{"compound": "YCu3P2", "space_group": "P-3m1", "method": "r²SCAN", "lowest Γ-point phonon frequency excluding acoustic modes (imaginary reported as negative) [cm⁻¹]": 96.43}
{"compound": "rhombohedral Mg1 Te1", "space_group": "R3m, No. 160", "system": "P = 1 GPa", "lab value": "Mg1 Te1 (F-43m) at ambient pressure: band gap 3.5 eV (quoted in the Experimental column of Table 1)", "method": "HSE06", "calculated lowest direct bandgap [eV]": 3.406}
{"compound": "CsTlO2", "space_group": "R-3m", "system": "-2.25% biaxial strain in the (0001) plane, other dimensions held", "method": "r²SCAN", "elastic strain energy [meV per atom]": 12.77, "average in-plane stress (σ_xx + σ_yy)/2 (tensile > 0) [GPa]": -5.244}
{"compound": "tetragonal C1 Co2 Ru1 Sc1", "space_group": "P4/mmm, No. 123", "system": "(001) biaxial strain, ε = -1%", "method": "GGA-PBEsol", "lowest Γ-point phonon frequency excluding acoustic modes (imaginary reported as negative) [cm⁻¹]": 143.9}
{"compound": "cubic Al1 Pt1 Ta1", "space_group": "F-43m, No. 216", "method": "EV93", "calculated VBM–CBM gap [eV]": 0.7}
{"compound": "Rh4AgLi", "space_group": "Pmmm", "system": "+3.6% shear strain between [010] and [001]", "method": "HISS+SOC", "density of electronic states g(E) within roughly 0.2 eV on either side of the Fermi level [states/eV per atom]": 0.531, "elastic strain energy [meV per atom]": 5.396, "shearing stress (τ) [GPa]": 3.432}
{"compound": "BaHfIrAl", "space_group": "F-43m", "method": "r²SCAN", "remark": "doubtful: two programs disagree under PBEsol", "calculated VBM–CBM gap [eV]": 0.2}
{"compound": "Au", "system": "(111) biaxial strain, ε = +1.5%", "lab value": "unstrained Au (Fm-3m): volume 16.88 Å³/atom (293 K, diffraction)", "method": "EAM (force field)", "V/N [Å^3/atom]": 17}
{"compound": "LiScSeTe", "space_group": "P3m1", "method": "r2SCAN+rVV10", "calculated lowest direct bandgap [eV]": 1.731}
{"compound": "tetragonal Ge1 Hf1 Nb1 Ti1", "space_group": "P4mm, No. 99", "method": "r²SCAN", "V/N [Å^3/atom]": 18}
{"compound": "Zn8SeTe7", "space_group": "P3m1", "method": "r²SCAN", "enthalpy of formation [eV/atom]": -0.6}
{"compound": "tetragonal Cu2 Rh1 Zn3", "space_group": "P4/mmm, No. 123", "method": "HSE06", "density of electronic states g(E) within roughly 0.2 eV on either side of the Fermi level [states/eV per atom]": 0.223}
{"compound": "hcp Hf", "space_group": "P63/mmc, No. 194", "system": "(10-10) biaxial strain, ε = -0.5%", "method": "r²SCAN", "density of electronic states g(E) within roughly 0.2 eV on either side of the Fermi level [states/eV per atom]": 0.664, "average Fermi velocity [10⁵ m/s]": 4.636, "intraband plasma frequency ω_p (isotropic average) [eV]": 4.316, "bulk resistivity × MFP, directional mean [10⁻¹⁶ Ω m²]": 13.95, "elastic strain energy [meV per atom]": 0.622, "average in-plane stress (σ_xx + σ_yy)/2 (tensile > 0) [GPa]": -1.076}
{"compound": "monoclinic Mg1 Sn2", "space_group": "C2/c, No. 15", "system": "lattice parameters set to MgIn2 values", "method": "LDA", "density of electronic states g(E) within roughly 0.2 eV on either side of the Fermi level [states/eV per atom]": 0.439}
{"compound": "tetragonal Bi1 In1", "space_group": "P42/mnm, No. 136", "lab value": "Bi1 In1 (P4/nmm): volume 29.88 Å³/atom (diffraction)", "method": "LDA", "V/N [Å^3/atom]": 38}
{"compound": "orthorhombic Co1 Ir1 Si2", "space_group": "Pmn21, No. 31", "method": "SCAN", "remark": "doubtful: it includes the strain energy of another functional's geometry", "enthalpy of formation [eV/atom]": -0.6}